{"formula": "CaNi2Ga2Al", "sg": "Cmcm", "xc": "PBE", "V/N [Å3/atom]": 16.6}
{"formula": "HgSiN₂", "sg": "Pna2₁, orthorhombic", "case": "under 2.5 GPa pressure", "xc": "PBE", "V/N [Å3/atom]": 12.3}
{"formula": "InTe", "sg": "P-6m2", "xc": "r²SCAN+rVV10", "V/N [Å3/atom]": 35.9, "experiment": "InTe (Fm-3m): volume = 29.22 Å³/atom (diffraction)"}
{"formula": "ordered Mg₀.₆Zn₀.₄O", "sg": "R-3m, rhombohedral", "xc": "PBEsol", "V/N [Å3/atom]": 9.5}
{"formula": "PbSi₉", "sg": "I-4, tetragonal", "xc": "PBE", "V/N [Å3/atom]": 22.0}
{"formula": "In3Sb3SeTe8", "sg": "Cm", "case": "-0.8% biaxial strain in the (001) plane", "xc": "PET-OMat-S+D3(BJ) (machine-learned potential)", "V/N [Å3/atom]": 29.9}
{"formula": "cubic perovskite SrSnO₃", "xc": "PBEsol", "V/N [Å3/atom]": 13.4, "experiment": "SrSnO3 (Pnma): volume = 13.07 Å³/atom (diffraction)"}
{"formula": "CaSeO₄", "sg": "F-43m, cubic", "xc": "PBEsol", "V/N [Å3/atom]": 16.8}
{"formula": "PtBi₄", "sg": "P4/nbm, tetragonal", "xc": "PBEsol", "V/N [Å3/atom]": 27.6}
{"formula": "HfGeO₄", "sg": "P-4m2, tetragonal", "xc": "MACE-MPA-0 (machine-learned potential)", "V/N [Å3/atom]": 10.8, "experiment": "HfGeO4 (I41/a): volume = 10.34 Å³/atom (diffraction)"}
{"formula": "AgNS₂", "sg": "Imm2, orthorhombic", "xc": "r²SCAN+D3(BJ)", "V/N [Å3/atom]": 17.6}
{"formula": "CdHgZnTe₃", "sg": "P3m1, trigonal", "xc": "PBE", "V/N [Å3/atom]": 34.1}
{"formula": "Au2In6Sn", "sg": "P-3m1", "case": "P3m1 order with 33% unlike pairs", "xc": "r2SCAN", "V/N [Å3/atom]": 25.8}
{"formula": "Sn₃ZnS₂Se₂", "sg": "I4/mmm, tetragonal", "xc": "PET-MAD-S 1.6 (machine-learned potential)", "V/N [Å3/atom]": 24.0}
{"formula": "MgInAlO4", "sg": "R3m", "case": "+1% uniaxial strain along [1-100]", "xc": "PBEsol", "V/N [Å3/atom]": 11.2}
{"formula": "KLaHfNbO₆", "sg": "F-43m, cubic", "case": "under 2.5 GPa pressure", "xc": "PBEsol", "V/N [Å3/atom]": 13.1}
{"formula": "ReSTe", "sg": "P-6m2, hexagonal", "xc": "PBE+D3(BJ)", "V/N [Å3/atom]": 19.9, "experiment": "ReSTe (F-43m): volume = 21.11 Å³/atom (296 K, diffraction)"}
{"formula": "GaAs", "case": "biaxially strained by +1.5% in the (110) plane", "xc": "r²SCAN+D3(BJ)", "V/N [Å3/atom]": 23.1, "experiment": "unstrained GaAs (F-43m): volume = 22.59 Å³/atom (diffraction)"}
{"formula": "ordered Hf₀.₂₅Zr₀.₇₅O₂", "sg": "Cmmm, orthorhombic", "case": "under 4 GPa pressure", "xc": "PET-MAD-S 1.6 (machine-learned potential)", "V/N [Å3/atom]": 10.7}
{"formula": "Cd₂Bi", "sg": "P6₃/mmc, hexagonal", "case": "under 3 GPa pressure", "xc": "SevenNet-0 (machine-learned potential)", "V/N [Å3/atom]": 25.5}
{"formula": "Na₂MnO₃", "sg": "C2/m, monoclinic", "xc": "LDA", "remark": "not the ground state", "V/N [Å3/atom]": 9.9}
{"formula": "SnO", "sg": "Cmc21", "xc": "MACE-MPA-0+D3(BJ) (machine-learned potential)", "remark": "doubtful: it relaxed to a cell whose proportions differ from the given one's by over 8%", "V/N [Å3/atom]": 18.1, "experiment": "volume = 19.88 Å³/atom (diffraction)"}
{"formula": "Pb₂HfNbO₆", "sg": "I4mm, tetragonal", "case": "under 5 GPa pressure", "xc": "optB88-vdW", "remark": "doubtful", "V/N [Å3/atom]": 13.7}
{"formula": "In2BAs3", "sg": "P3m1", "xc": "MACE-MPA-0 (machine-learned potential)", "V/N [Å3/atom]": 24.5}